crystal & space group & observed & functional & remark & calculated band gap E_g [eV] \\
\hline
Li2MnN & P6/mmm & - & r²SCAN & - & 0.00 \\
Na2CsGe3S6 & #2 & - & HSEsol & - & 2.76 \\
half-Heusler SnIrTa & - & optical gap 2.4 eV (diffuse reflectance) & an optimally tuned hybrid with spin-orbit coupling & - & 1.31 \\
CsAlTe2 & C2/c & - & HSE06 & - & 2.87 \\
Bi2Ca6S9 & #162 & - & G0W0 with spin-orbit coupling & - & 2.65 \\
calcite-type GaBO3 & - & - & evGW0 & - & 7.58 \\
AlMg11GdSi11O36 & #6 & - & HSE06 & - & 6.66 \\
ScGaAl2S6 & R3m & - & HSE06+D3 & - & 2.46 \\
Tb2OSeF2 & P63/m & - & HSE06 & 4f levels left out & 3.83 \\
WTeS & P63mc & - & HSE06 & - & 1.19 \\
Ta4Ag2O11 & #167 & band gap 3.9 eV (powder) & r2SCANh & - & 3.82 \\
Ag4Tl5LiS10 & #7 & - & HSE06 & - & 0.80 \\
Ag2TeO2F4 & #60 & - & HSE06 & - & 2.10 \\
ZnLiAsO4 & #82 & - & r²SCAN & - & 3.81 \\
MoAlZnO4 & #160 & - & DD-r2SCANH with spin-orbit coupling & - & 3.45 \\
Mo2InCuO8 & #15 & - & HSE06 & - & 1.19 \\